crystal & symmetry & case & experiment & theory & remark & result \\
\hline
HfZrSiO$_{6}$ & No. 3 & - & - & CHGNet 0.3.0+D3(BJ) (machine-learned potential) & - & cell volume per atom 20.8 Å³ per atom \\
ordered W$_{0.5}$Mo$_{0.5}$Te$_{2}$ & No. 164 & (0001)-plane biaxial strain: +1.5% & - & rev-vdW-DF2 & - & cell volume per atom 25.9 Å³ per atom \\
AuAg$_{6}$Co$_{5}$ & No. 156 & in the unit cell of Co$_{5}$Ag$_{6}$Cu & - & DFT-PBE & - & net magnetization 0.74 μ_B/atom \\
ordered Mg$_{0.75}$Zn$_{0.25}$O & No. 215 & (001)-plane biaxial strain: -1.5% & - & DFT-PBE & - & static dielectric constant ε$_{0}$ 6.7 \\
NbBiLi$_{2}$O$_{6}$ & No. 38 & ε_[010] = -1.5%, uniaxial & - & LAK & doubtful & m$_{e}$* 0.69 m0 \\
18R-ZnS & No. 160 & - & ZnS (16-layer polytype, P63mc): volume = 19.78 Å³/atom (diffraction) & CHGNet 0.3.0 (machine-learned potential) & - & cell volume per atom 20.2 Å³ per atom \\
CdPbBr$_{4}$ & - & atomically thin sheet, +0.5% equibiaxial in-plane strain & - & PET-OMAD-S+D3(BJ) (machine-learned potential) & - & strain energy 0.201 meV per atom; mean in-plane 2D stress (positive = tensile) 0.131 N/m \\
HgCaOS & No. 186 & (0001) plane strained biaxially by +1.6%, remaining dimensions unchanged & - & SevenNet-0 (machine-learned potential) & without LO-TO splitting & highest-frequency Γ mode without LO–TO splitting 451 cm⁻¹ \\